Computed values

Formula; measured; Method; Atomic volume [Å3/atom]
2H-TaTe2; TaTe2 (C2/m): volume = 26.32 Å³/atom (diffraction); rVV10; 28.3